Calculated properties

| compound | symmetry | functional | result | lab value |
|---|---|---|---|---|
| Pt₃IrNi₄ | C2/m, #12 | DFT-r2SCAN | minimum Ni–Pt interatomic distance 2.59 angstrom; minimum Ni–Ir interatomic distance 2.60 angstrom | - |
| AgAl2Te4 | P-42m | r2SCAN+rVV10 | cell volume per atom 31.2 Å^3/atom | - |
| ZnCu₂Si | R3̄m, #166 | DFT-r2SCAN | interband part of Im ε(ω) at a photon energy of 3 eV 13; interband part of Im ε(ω) at a photon energy of 5 eV 7.6 | - |
| Sn₃Pd₂IrMg₃ | P6̄2m, #189 | DFT-r2SCAN | reflectance at 450 nm 45 %; reflectance at 550 nm 56 %; reflectance at 633 nm 58 %; reflectance at 650 nm 58 % | - |
| RaAt2 | Fm-3m | r2SCAN+rVV10 | formation energy -1.75 eV/atom | - |
| PuInRb₂Cl₆ | P2₁/c, #14 | r2SCAN+U | mean Bader atomic volume of rubidium 29.6 Å^3; mean Bader atomic volume of indium 31.4 Å^3; mean Bader atomic volume of plutonium 20.5 Å^3; mean Bader atomic volume of chlorine 37.0 Å^3 | - |
| MoWV₂ | P4/mmm, #123 | DFT-r2SCAN | Re(ε) at 633 nm -0.29; imaginary part of the dielectric function at 633 nm 27 | - |
| C₁₀H₄₀Mn₂N₁₀S₆Sn₂ | P1̄, #2 | r2SCAN+rVV10 | calculated energy gap 1.88 eV | - |
| Ga₄PtSc₅ | P4/mmm, #123 | DFT-r2SCAN | elastic stiffness C11 123 GPa; elastic stiffness C12 84.9 GPa; elastic stiffness C13 79.5 GPa; elastic stiffness C33 113 GPa; elastic stiffness C44 69.4 GPa; elastic stiffness C66 70.6 GPa | - |
| Y₄GeAs₂S | P2/m, #10 | DFT-r2SCAN | bulk modulus B_0 80 GPa | - |
| Cu₂BaS₂ | P3̄m1, #164 | DFT-r2SCAN | cell volume per atom 20.1 Å^3/atom | Cu2BaS2 (Pnma): volume 19.67 Å³/atom (diffraction) |
| LiNpSn2Cl8 | P-1 | r2SCAN+rVV10 | local magnetic moment on Np 3.68 μ_B | - |
| C₁₄H₁₁CdClN₄S | P1̄, #2 | r2SCAN+rVV10 shifted to the HSE06 gap | refractive index n (λ → ∞) 1.93; high-frequency dielectric constant 3.73; refractive index at 589 nm 2.07; birefringence in the long-wavelength limit 0.593; refractive-index anisotropy at 589 nm 0.809; direct optical absorption onset E_onset at 1 μm⁻¹ 3.02 eV | - |
| Na2SrPaS4 | I-4m2 | r2SCAN+rVV10 | mean Bader atomic volume of sodium 9.5 Å^3; mean Bader atomic volume of strontium 17.8 Å^3; mean Bader atomic volume of protactinium 20.9 Å^3; mean Bader atomic volume of sulfur 34.2 Å^3 | - |
| MnAgF₆ | I4/mmm, #139 | r2SCAN+U | electron DOS mass m_de 1.8 m₀; N_C (300 K) 6.3e+19 cm^-3; energy separation to the next conduction band of the same spin 2.60 eV; m_h 0.93 m₀; DOS effective mass m*_DOS (holes) 2.2 m₀; 300 K effective density of valence-band states N_V 8.2e+19 cm^-3 | - |
| TiZr₃Hf₂N₆ | C2/m, #12 | DFT-r2SCAN | electron occupation of the 2p subshell per nitrogen atom 4.2; occupied N 2p band centre relative to E_F -5.50 eV | - |
| Mg₄Ba₂GeSi₃ | P4̄m2, #115 | DFT-r2SCAN | λ at the reflectance dip 750 nm; dip reflectance 34 % | - |
| NaBS4O14 | P21/c | DFT-r2SCAN | conduction-band effective mass 0.82 m₀ | - |
| Eu₂ZnB₂O₆ | C2/m, #12 | DFT-r2SCAN | depth of the opposite-spin VBM below the overall VBM 4.21 eV; spin splitting between the conduction band edges 0.11 eV | - |
| TiMn₂CoO₆ | R3, #146 | r2SCAN+U | minimum Mn–O interatomic distance 1.90 angstrom; minimum Ti–O interatomic distance 1.90 angstrom; minimum Co–O interatomic distance 2.03 angstrom | - |
| Mg4Zn3In | P4/mmm | DFT-r2SCAN | electron occupation of the 3d subshell per zinc atom 10; occupied Zn 3d band centre relative to E_F -7.66 eV; electron occupation of the 5s subshell per indium atom 1.7; occupied In 5s band centre relative to E_F -5.95 eV; electron occupation of the 5p subshell per indium atom 3.7; occupied In 5p band centre relative to E_F -2.95 eV | - |
| Sc₁₂C₅S | C2/m, #12 | DFT-r2SCAN | EFG tensor eigenvalue V_zz for S 1.54 ×10²¹ V/m²; S-site field-gradient asymmetry parameter 0.00; S quadrupolar coupling constant C_Q (absolute value) 2.58 MHz; maximum sulfur nuclear quadrupole resonance (NQR) frequency 1.29 MHz | - |
| SnBa₃O | Imma, #74 | r2SCAN+rVV10 | mean Bader atomic volume of barium 28.9 Å^3; mean Bader atomic volume of tin 57.6 Å^3; mean Bader atomic volume of oxygen 16.2 Å^3 | - |
| PuNaTeSe | R3m, #160 | r2SCAN+rVV10 | volume magnetization μ_0M 0.50 T | - |
| Ti2Ni4Ga3 | C2/m | DFT-r2SCAN | electron occupation of the 4p subshell per gallium atom 2.6; occupied Ga 4p band centre relative to E_F -3.74 eV | - |
| SnRhCa₃ | Fmmm, #69 | DFT-r2SCAN | ħω_p (intraband, unscreened) 2.79 eV; lowest unscreened intraband plasma energy over electric-field directions 2.19 eV; lowest plasmon energy 11.16 eV; −Re(ε)/Im(ε) at a wavelength of 633 nm 0.23; fraction of incident sunlight absorbed by an opaque specimen 47 %; daylight transmittance of a 10 nm film 30 % | - |
| BiPt₂La₅ | I4/mcm, #140 | DFT-r2SCAN | minimum La–Pt interatomic distance 3.04 angstrom; minimum La–Bi interatomic distance 3.54 angstrom | - |
| Pd₂Mg₂Sc₃ | C2/m, #12 | DFT-r2SCAN | EFG tensor eigenvalue V_zz for Mg -0.43 ×10²¹ V/m²; Mg-site field-gradient asymmetry parameter 0.74; Mg quadrupolar coupling constant C_Q (absolute value) 2.06 MHz; maximum magnesium nuclear quadrupole resonance (NQR) frequency 0.569 MHz; EFG tensor eigenvalue V_zz for Pd 8.78 ×10²¹ V/m²; Pd-site field-gradient asymmetry parameter 0.73 | - |
| CsFeScTe3 | P21/m | r2SCAN+rVV10 | avg. spin mag. moment per Fe (own + induced) 4 μ_B | - |
| Ga₃PtV₁₂ | Pmmm, #47 | DFT-r2SCAN | bulk modulus B_0 164 GPa | - |
| GaRh₃Ca₂Si₄ | P4̄m2, #115 | DFT-r2SCAN | volume-normalised absorption cross-section of a small spherical particle in water over 400–700 nm 25 μm²/μm³; volume-normalised absorption cross-section of a small spherical particle in water over 700–1350 nm 4.5 μm²/μm³ | - |
| GaCr₃Nb₂ | R3̄m, #166 | DFT-r2SCAN | average interband contribution to Im(ε) in the 800–2500 nm range 53 | - |